At the PET-OMAD-S (machine-learned potential) level, rocksalt SnSe shows a volume of 26.3 Å³ per atom. Experimentally, SnSe (Fm-3m) has a volume of 27.27 Å³/atom (diffraction).
According to r2SCAN, InAu2AsTe4 [P1] has a volume of 33.1 Å³ per atom.
According to SevenNet-l3i5 (machine-learned potential), ordered In0.2Ga0.8P0.6Sb0.4 [R3m, #160] has a volume of 25.1 Å³ per atom.
According to r²SCAN+rVV10, ScMg3 [P6_3/mmc, #194] has a volume of 22.7 Å³ per atom.